Simulation summary

Ni5Li2Sn (I4/mmm) | DFT-PBEsol | volume 11.5 A^3/atom
spinel trinickel tetraselenide | SevenNet-0 (machine-learned potential) | volume 17.6 A^3/atom [measured: Ni3Se4 (C2/m): volume 16.79 Å³/atom (diffraction)]
Rh2Pd3 (R-3m), pressure: 4 GPa | PET-OMAD-S (machine-learned potential) | volume 13.9 A^3/atom
InSnO3 (P-31m) | PBEsol+D3 | volume 17.2 A^3/atom